chalcopyrite MgSiP2; GW (G0W0@r2SCAN); calculated band gap Eg 2.20 eV [measured: band gap 2.2 eV]
CaHF (Pmmn, No. 59); vdW-DF-C09; V/N 13.1 Å^3/atom
n-decane (C10H22), at a pressure of 0.5 GPa; BEEF-vdW; electron band mass 2.81 m0
Ti2Mo2Ru (I4/mmm), -1.2% uniaxial strain along [100]; mBEEF; calculated band gap Eg 0.00 eV
Ca2Pd6B (Fm-3m, No. 225); WC; electronic density of states near the Fermi level (within about 0.2 eV) 0.202 states/eV per atom
InGa3PSb3 (Amm2, No. 38), +3% biaxial strain parallel to (100), zero out-of-plane strain; r2SCAN meta-GGA; power reflection coefficient at 589 nm 40.67 %; refractive index at 589 nm 3.983; refractive index at 193 nm 0.866; extinction coefficient at 193 nm 2.264
Mg2Pt4B (Cmmm, No. 65), at a pressure of 6 GPa; WC; electronic density of states near the Fermi level (within about 0.2 eV) 0.292 states/eV per atom
C2H6Hg (P21/c, No. 14), at a pressure of 1 GPa; HLE17 (remark: doubtful); mh* (harmonic average over directions) 2.327 m0